Computed values

## Ag2 Cd1 Tl1 [Pmm2], -3% uniaxial deformation along [100]
r2SCAN results
remark: doubtful
Fermi velocity averaged over the Fermi surface: 9.906 10⁵ m/s

## CoAgCu2 [P4/mmm], at 2.5 GPa
r2SCAN+rVV10 results
remark: doubtful
Fermi velocity averaged over the Fermi surface: 4.786 10⁵ m/s

## Pd1 Se1 Te1 [P3m1]
LDA results
remark: doubtful
Fermi velocity averaged over the Fermi surface: 5.887 10⁵ m/s

## Al1 Cu2 W1 [Fm-3m]
PBEsol results
Fermi velocity averaged over the Fermi surface: 2.600 10⁵ m/s
spin polarization ratio near the Fermi energy: 7.69 %

## N2 Ti1 V1 [P-3m1]
PBEsol results
Fermi velocity averaged over the Fermi surface: 2.600 10⁵ m/s
spin polarization ratio near the Fermi energy: 1.88 %
largest local magnetic moment (spin contribution): 0.178 μ_B

## hafnium mononitride [P-6m2], under an applied pressure of 5 GPa
LDA results
remark: doubtful
Fermi velocity averaged over the Fermi surface: 3.560 10⁵ m/s

## Ru2CoNi [P4/mmm]
rSCAN results
remark: doubtful
Fermi velocity averaged over the Fermi surface: 3.919 10⁵ m/s

## Al1 C1 In1 [F-43m]
PBEsol results
remark: doubtful
Fermi velocity averaged over the Fermi surface: 10.81 10⁵ m/s

## ordered Ti0.5Zr0.5N [P-6m2]
PBEsol results
remark: doubtful
Fermi velocity averaged over the Fermi surface: 4.288 10⁵ m/s

## Ag1 Ga1 [Pm-3m]
r2SCAN+D3(BJ) results
remark: doubtful
Fermi velocity averaged over the Fermi surface: 11.65 10⁵ m/s

## cadmium(II) selenide [Fm-3m]
RPBE results
Fermi velocity averaged over the Fermi surface: 3.910 10⁵ m/s
Voigt–Reuss–Hill shear modulus: 25.47 GPa
Hill-averaged Young's modulus: 65.94 GPa
E − EWZ: 195.8 meV atom⁻¹
lab value: CdSe (P63mc): shear modulus = 15 GPa (polycrystal, 298 K), Young's modulus = 42.17 GPa (polycrystal, 295 K, from pulse-echo speeds of sound)

## Hg3 Sb1 [Pmm2], lattice fixed to that of Ag3Sb
PBEsol results
remark: doubtful
Fermi velocity averaged over the Fermi surface: 9.933 10⁵ m/s